DFT results

- AgPN₂ (space group I4̄2d, tetragonal): PBEsol formation enthalpy -0.2 eV atom⁻¹
- RuCuTi₂ (space group P4/mmm, tetragonal): WC (remark: doubtful: it includes the strain energy of another functional's geometry) formation enthalpy -0.4 eV atom⁻¹
- ThCr2Si2-type LaIr₂Si₂: PET-OMAD-S (machine-learned potential) formation enthalpy -1.1 eV atom⁻¹
- Ni₃Sn₂O₂ (space group R3̄m, rhombohedral): PW91 (remark: doubtful: it includes the strain energy of another functional's geometry) formation enthalpy -0.5 eV atom⁻¹
- In₂PAs (space group R3̄m, rhombohedral): PBE formation enthalpy 0.0 eV atom⁻¹
- RhPtAl₂ (space group P4/mmm, tetragonal): PBE (remark: doubtful: it includes the strain energy of another functional's geometry) formation enthalpy -1.0 eV atom⁻¹
- Mg₃BiSb (space group C2/m, monoclinic): LAK (remark: doubtful: it includes the strain energy of another functional's geometry) formation enthalpy -0.2 eV atom⁻¹
- WSiC₂ (space group P3m1, trigonal): WC formation enthalpy 0.3 eV atom⁻¹
- HfGeN2 (space group P-6m2): r²SCAN formation enthalpy -0.4 eV atom⁻¹
- RuIrCuAg (space group P4mm, tetragonal): PBE formation enthalpy 0.2 eV atom⁻¹
- Ag₃VSe₄ (space group I4̄3m, cubic): r²SCAN formation enthalpy -0.3 eV atom⁻¹
- CdInAlO₄ (space group R3m, rhombohedral): RPBE formation enthalpy -1.7 eV atom⁻¹
- Hf₂CSn MAX phase: PW91 formation enthalpy -0.8 eV atom⁻¹
- Ru₄TiAl₃ (space group Im3̄m, cubic): r²SCAN formation enthalpy -0.8 eV atom⁻¹
- NbTiMo₂ (space group Fm3̄m, cubic): PET-MAD-S 1.6 (machine-learned potential) formation enthalpy -0.1 eV atom⁻¹
- chalcopyrite ZnGeP2 (space group I-42d): LDA formation enthalpy -0.2 eV atom⁻¹; vs experiment: formation enthalpy = -96.7 kJ/mol
- Mo₃Cu (space group Pm3̄m, cubic): PBEsol formation enthalpy 0.2 eV atom⁻¹
- distrontium cuprate (space group Immm, orthorhombic): PBEsol formation enthalpy -2.2 eV atom⁻¹
- Ru₂CuAl (space group Pmm2, orthorhombic): MACE-MPA-0 (machine-learned potential) formation enthalpy -0.1 eV atom⁻¹
- AlWCN (space group P3m1): PBEsol formation enthalpy -0.2 eV atom⁻¹
- Hf₂ZrC₂N (space group I4mm, tetragonal): PBEsol formation enthalpy -1.4 eV atom⁻¹
- boron phosphide (space group P6₃/mmc, hexagonal): PET-OMat-S (machine-learned potential) formation enthalpy 0.8 eV atom⁻¹; vs experiment: BP (F-43m): formation enthalpy = -115.5 kJ/mol, or -0.5984 eV/atom (298 K, fluorine combustion calorimetry)
- YGa₆ (space group Pm3̄m, cubic): LDA formation enthalpy 0.5 eV atom⁻¹
- MgHgS₂ (space group P4̄m2, tetragonal): LDA formation enthalpy -0.9 eV atom⁻¹